Calculated properties

When orthorhombic CaFeCoB6 (space group No. 44) is calculated with r2SCAN, the ΔHf is -0.4 eV atom⁻¹. We ran Meep, on r2SCAN with the gap of HSE06 on rhombohedral MgGa2N2 (space group No. 166) and found that its wire-grid ER (193 nm) is 31.3 dB and its wire grid polariser transmission at 193 nm is 25 %. In the lab, ZrO2 (monoclinic, P21/c) shows a shear modulus of 96.3 GPa (polycrystal, 298 K). In the lab, ZrO2 (phase not stated) shows a Young's modulus of 200 GPa (ceramic, in tension). When rutile-type zirconium dioxide is calculated with PBEsol, the modulus of rigidity (G) is 95 GPa and the Young's modulus E is 247 GPa. When the (110) surface of FeCo3 (space group Fm-3m) is calculated with r2SCAN, the work function φ is 4.8 eV. We ran HSE06+D3 on monoclinic As2SeS2 (space group No. 15) and found that its highest zone-centre vibrational wavenumber from HSE06, excluding the LO shift is 399 cm⁻¹, its absolute Raman efficiency of the dominant line in the 150 to 450 cm⁻¹ window at the HSE06 level is 2620.6 10⁻⁹ per cm and steradian, its Raman area ratio A_peak/A_total (strongest peak within 150–450 cm⁻¹ over full spectrum, HSE06) is 34 % and its HSE06-calculated total Raman efficiency S_tot in the 150–450 cm⁻¹ window without LO lines is 7007.2 10⁻⁹ per cm and steradian. When triclinic V2Mo2O11 (space group No. 1) is calculated with r2SCAN+U, the electronic contribution to the dielectric constant is 5.39, the wavenumber of the softest optical phonon is 29 cm⁻¹, the highest zone-centre phonon wavenumber with the longitudinal-optical (LO) correction is 1067 cm⁻¹, the maximum principal refractive index n_max is 2.56 and the maximum principal-axis Born charge Z* for Mo is 10.34 e. When tetragonal ZnCoS2 (space group No. 115) is calculated with HSE06, the calculated VBM–CBM gap is 2.9 eV. As measured, BaTi6O13 (P-1) has a volume of 11.44 Å³/atom (diffraction). We ran r2SCANh on monoclinic barium hexatitanate (space group No. 12) and found that its cell volume per atom is 13 Å^3/atom. When π-gadolinium borate (space group No. 15) is calculated with r2SCAN, the density ρ is 6.34 g cm⁻³, the signed distance to the hull of all other phases (positive above) is -76 meV per atom and the E_coh per atom is 7.06 eV atom⁻¹. Experimentally, TiTe3O8 (Ia-3) has a density of 5.632 g/cm³ (winstanleyite, calculated from cell, X-ray). When TiTe3O8 (space group Ia-3) is calculated with HSE06+D3, the calculated direct band gap is 4.14 eV, the density ρ is 5.82 g cm⁻³ and the signed distance to the hull of all other phases (positive above) is -14 meV per atom. We ran r2SCAN on triclinic TlBaLaSi3O9 (space group No. 2) and found that its low-frequency dielectric constant is 12. When cubic antiperovskite Sr3BiN is calculated with r2SCAN, the ΔHf is -1.1 eV atom⁻¹. Measurements on TiO2 (phase not stated) find a shear modulus of 111 GPa. Measurements on TiO2 (tetragonal) find a Young's modulus of 287 GPa (polycrystal, 293 K). When orthorhombic titania (space group No. 60) is calculated with r2SCAN, the modulus of rigidity (G) is 110 GPa and the Young's modulus E is 280 GPa. When orthorhombic IrOs2Te6 (space group No. 62) (element: Te) is calculated with r2SCAN, harmonic, the minimum optical phonon frequency at q = 0 (r2SCAN, imaginary given as negative) is 21 cm⁻¹, the largest vibrational wavenumber at the Brillouin-zone centre (r2SCAN, LO shift omitted) is 222 cm⁻¹, the lowest r2SCAN vibrational frequency among modes that double the unit cell (negative for an imaginary mode) is 12 cm⁻¹, the max. imag. phonon freq. (r2SCAN, listed as negative, 0 if none) is 0 cm⁻¹, the r²SCAN maximum phonon frequency ω_max is 222 cm⁻¹ and the average phonon frequency ⟨ω⟩ calculated with r2SCAN is 149 cm⁻¹. We ran r2SCAN+rVV10 with the gap of HSE06, with independent particles on orthorhombic LiSiB6 (space group No. 74) and found that its largest principal value of the long-wavelength refractive index n∞ is 2.82 and its WDD single-effective-oscillator energy Eo is 6.3 eV. When hexagonal ZrRhBi (space group No. 186) is calculated with r2SCAN, the ΔHf is -0.8 eV atom⁻¹.